Computed values

When MoSe<sub>2</sub>Te<sub>2</sub>Zr (space group No. 10) is calculated with r²SCAN+rVV10, the minimum optical phonon frequency ω<sub>min</sub> at the Γ point (imaginary modes negative) is 77.83 cm^-1.
We ran PBEsol on AgTi4SnC2 (space group P-6m2) and found that its minimum optical phonon frequency ω<sub>min</sub> at the Γ point (imaginary modes negative) is 60.20 cm^-1, its phonon-induced electrical resistivity parallel to the basal plane at room temperature is 26.58 μΩ·cm, its phonon-limited electrical resistivity ρ<sub>c</sub> at room temperature is 86.45 μΩ·cm, its electron-phonon interaction constant lambda is 0.383 and its electron MFP at room temperature is 5.719 nm.
When Mn<sub>4</sub>RuTa (space group No. 216) is calculated with r²SCAN+rVV10, the cell volume per atom is 12.1 A^3/atom.
We ran r2SCAN on CaCrO4 (space group I41/amd) and found that its calculated lowest direct band-gap energy E<sub>dir</sub> is 2.394 eV.
We ran PBEsol on CuGaHg<sub>2</sub>STe<sub>3</sub> (space group No. 8) ((001) in-plane biaxial strain of +2.4%) and found that its E(ε) − E(0) is 5.048 meV per atom and its direction-averaged in-plane stress σ<sub>ip</sub> (positive for tension) is 1.177 GPa.
We ran HSE06 on fluorite CeO<sub>2</sub> (-1.5% strain applied along the [001] axis) and found that its calculated bandgap energy is 3.51 eV. Experimentally, unstrained CeO2 (fluorite, Fm-3m) has a band gap of 3.23 eV (diffuse reflectance).
When FeLa<sub>2</sub>MgSe<sub>6</sub> (space group No. 148) is calculated with PBEsol, the ΔE<sub>f</sub> is -1.21 eV/atom.
We ran PET-OMAD-S (machine-learned potential) on LiZr<sub>3</sub> (space group No. 194) and found that its cell volume per atom is 20.3 A^3/atom.
We ran PBEsol on AgBa<sub>2</sub>P (space group No. 166) and found that its cell volume per atom is 36.6 A^3/atom.
When B<sub>3</sub>InSb<sub>4</sub> (space group No. 160) (under 10 GPa) is calculated with r2SCAN, the minimum optical phonon frequency ω<sub>min</sub> at the Γ point (imaginary modes negative) is 11.22 cm^-1.
When CaScCu2Sn2 (space group P-3m1) is calculated with MACE-MPA-0 (machine-learned potential), the minimum optical phonon frequency ω<sub>min</sub> at the Γ point (imaginary modes negative) is 63.46 cm^-1.
We ran LDA on CK<sub>2</sub>N<sub>2</sub> (space group No. 12) and found that its calculated lowest direct band-gap energy E<sub>dir</sub> is 3.025 eV.